First-principles data

compound & space group & system & functional & bulk modulus [GPa] & experiment \\
\hline
uvarovite garnet Ca$_{3}$Cr$_{2}$Si$_{3}$O$_{12}$ & - & - & r2SCAN+U & 161 & bulk modulus 162 GPa (300 K, Brillouin scattering) \\
rock salt strontium monoselenide & - & - & r2SCAN+D3 & 47 & bulk modulus 43 GPa (NaCl type, mean cation polyhedral modulus, equals crystal's by symmetry) \\
molybdenum (Mo) & Im-3m, #229 & - & r2SCAN & 274 & bulk modulus 271 GPa \\
tetragonal dimolybdenum nitride & - & on the r2SCAN structure & RPA & 304 & Mo2N (phase not stated): bulk modulus 301 GPa \\